First-principles data

AsFeO<sub>4</sub> in Pmn2<sub>1</sub>, #31 by DFT-PBEsol (remark: not the ground state) → V/N 11.3 Å³ per atom [experiment: AsFeO4 (P21/c): volume 12.36 Å³/atom (diffraction)]
Ga<sub>3</sub>Ir<sub>2</sub>NiTi<sub>3</sub> in P-62m, #189 by MACE-MPA-0 (machine-learned potential) → lowest q = 0 optical phonon frequency ν<sub>opt</sub> (minus sign if imaginary) 66.64 1/cm
Sr3Ni3Ga4 in R3m, (11-20) surface, 10.3 Å film by DFT (r2SCAN) → γ<sub>surf</sub> 1.06 J m⁻²
Ga<sub>5</sub>IrSc<sub>3</sub> in P31m, #157, neutral V<sub>Ga</sub> center (9-fold site), 27-atom cell, μ<sub>i</sub> = μ<sub>i</sub>(pure element) by hybrid DFT (HSE06) (remark: doubtful: it includes the strain energy of another functional's geometry) → formation energy E<sub>f</sub> 2.09 eV
K2WO3S in C2/m by HLE17 → theoretical largest spacing between adjacent energy levels near the Fermi level 3.648 eV, theoretical energy gap between occupied and unoccupied states 3.648 eV
Mn<sub>2</sub>O<sub>8</sub>WZr in Cmmm, #65 by SevenNet-0 (machine-learned potential) (remark: not the ground state; without LO-TO splitting) → highest-frequency Γ mode without LO–TO splitting 764 1/cm
Li<sub>3</sub>PSe<sub>4</sub> in I-42m, #121 by r2SCAN+D4 → E<sub>onset</sub> (α = 10 μm⁻¹) 3.140 eV, R at 589 nm 18.02 %, real refractive index (589 nm) 2.476, k at 589 nm 0.000, real refractive index (193 nm) 2.419, k at 193 nm 0.655
Rh2O3(II)-type Al<sub>2</sub>O<sub>3</sub>, Te<sub>Al</sub> center, dopant: Te, 12.5% by mBJ → total spin moment m<sub>s</sub> of the cell 1 μ_B, largest single-site spin moment (m<sub>max</sub>) 0.521 μ_B